Simulation summary

MgCd2SnO4 (space group Amm2, No. 38), -1% [010] uniaxial strain / PBE+D3(BJ) / conduction-band effective mass: 0.33 m_e
ferroelectric orthorhombic hafnium oxide, pressurized to 5 GPa / r2SCAN meta-GGA / conduction-band effective mass: 1.78 m_e
Sc2Ge2Te5 (space group P-3m1), +0.5% uniaxial strain along [11-20] / rev-vdW-DF2 (remark: doubtful) / conduction-band effective mass: 0.48 m_e
W2MoO9 (space group Cmmm, No. 65), +3.38% shear deformation between [001] and [100] / DFT (PBEsol) (remark: doubtful: the gap is so narrow that the bands may be inverted) / conduction-band effective mass: 0.22 m_e
ordered Ge0.75Si0.25O2 (space group C2, No. 5), +3% [100] uniaxial strain / DFT (PBEsol) / conduction-band effective mass: 0.53 m_e
ordered GaTe0.5Se0.5 (space group P-3m1, No. 164) / PBE+D3(BJ) (remark: doubtful) / conduction-band effective mass: 0.08 m_e
Sr2ZrHfO6 (space group P4/mmm, No. 123), lattice fixed to that of Sr2ZrTiO6 / PW91 / conduction-band effective mass: 0.48 m_e
cubic SrTiO3 (space group Pm-3m), +2% uniaxial strain along [110], other dimensions held / PW91 / conduction-band effective mass: 0.58 m_e [measured: SrTiO3 (Pm-3m): electron mass 1.5 mₑ (a cyclotron mass, at a low temperature, by quantum oscillations, on electron-doped single crystals)]
antimony trioxide (Sb2O3) (space group Fd-3m, No. 227), -0.5% isotropic strain within the (001) plane / DFT-LDA / conduction-band effective mass: 0.76 m_e
SnHfO3 (space group I4/m) / DFT (PBEsol) / conduction-band effective mass: 0.41 m_e
RbKAl2H8 (space group Cmmm, No. 65) / rVV10 / conduction-band effective mass: 0.42 m_e
ordered W0.25Mo0.75Se3 (space group Pm, No. 6) / r2SCAN+rVV10 (remark: doubtful) / conduction-band effective mass: 0.79 m_e